DFT results

## Ag1 Na3 O2 [Ibam]
HSE06 hybrid DFT results
cell volume per atom: 14.6 Å³ per atom
expt.: volume 14.74 Å³/atom (diffraction)